## NbTiMoN$_{3}$ (space group Amm2), +1.6% biaxial strain parallel to (001), zero out-of-plane strain
LAK results
calculated E$_{g}$: 0.00 eV

## Ti$_{2}$GeSiO$_{8}$ (space group C2/m), cell parameters taken from Sn$_{2}$GeSiO$_{8}$
DFT-PBEsol results
calculated E$_{g}$: 0.88 eV

## CdZnTe2 (space group P-4m2), +1.6% uniaxial strain along [001]
GW (G0W0 from PBE) results
calculated E$_{g}$: 1.34 eV

## MgF$_{2}$ (space group Pa-3), at p = 20 GPa
DFT-PBEsol results
calculated E$_{g}$: 7.91 eV
expt.: MgF2 (P42/mnm) at ambient pressure: band gap = 12.4 eV (reflectance)

## TaNbW$_{2}$Si$_{8}$ (space group Cmmm), Cmmm-ordered, unlike-pair fraction 100%
DFT-PBE results
calculated E$_{g}$: 0.00 eV

## HfZrTiSe6, sheet
r2SCAN+rVV10 results
calculated E$_{g}$: 0.42 eV

## W2Se3S (space group Cm), +2.4% biaxial strain in the (001) plane, other dimensions held
HSE06@PBE results
calculated E$_{g}$: 1.19 eV

## MgSiAs2O8 (space group Amm2), -1% uniaxial strain along [010]
DFT-PBEsol results
calculated E$_{g}$: 2.08 eV

## K$_{5}$AuPSb (space group P6$_{3}$mc)
HSE06@PBE results
calculated E$_{g}$: 1.38 eV

## calcite CaCO$_{3}$ (space group R-3c), +2.25% [1-100]/[0001] shear strain
DFT-r2SCAN results
calculated E$_{g}$: 5.73 eV

## Sc4AlN5 (space group R-3m), +3% biaxial strain in the (0001) plane, other dimensions held
PW91 results
calculated E$_{g}$: 0.21 eV

## wurtzite ZnS, initially wurtzite
DFT-PBE results
calculated E$_{g}$: 2.26 eV
expt.: band gap = 3.91 eV (2H, 2 K, gap at Gamma)

## HfZrSn$_{2}$Se$_{8}$, 2D sheet, biaxially strained in plane by -1.5%
DFT-PBEsol results
calculated E$_{g}$: 0.00 eV

## TaNb$_{3}$As$_{2}$Bi$_{2}$ (space group Cm)
revPBE results
calculated E$_{g}$: 0.00 eV

## β-H$_{2}$CdO$_{2}$, -2.4% biaxial strain parallel to (0001), zero out-of-plane strain
HSE06@PBE results
calculated E$_{g}$: 3.33 eV
expt.: H2CdO2 (P-3m1): band gap = 4.45 eV (nanostructure, 40 nm, optical absorption)

## Al2AsP (space group P3m1), -1.5% biaxial strain in the (10-10) plane
GW (G0W0 from PBE) results
calculated E$_{g}$: 2.15 eV